First-principles data

Compound & Symmetry & Case & Theory & Result & experiment \\
\hline
La2C2Se & C2/c & - & HSE06 hybrid DFT & cell volume per atom 22 Å³ per atom & - \\
Sn$_7$GeO$_{16}$ & Immm & gallium incorporated on the germanium sublattice (Ga$_{\mathrm{Ge}}$) & the study of a defect (r²SCAN, against HSE06's band edges, with one trapped carrier's self-interaction removed) & defect formation energy at mid-gap under the most favorable growth conditions 1.13 eV & - \\
geikielite (MgTiO3) & R-3 & - & r²SCAN+U & cell volume per atom 10 Å³ per atom & volume = 10.25 Å³/atom (diffraction) \\
antiperovskite Ca3PbO & Pm-3m & - & r2SCAN meta-GGA & crystallographic density D$_x$ 5.04 g/cm³; energy relative to the most stable decomposition products -47 meV atom⁻¹; atomisation energy per atom 4.15 eV/atom & - \\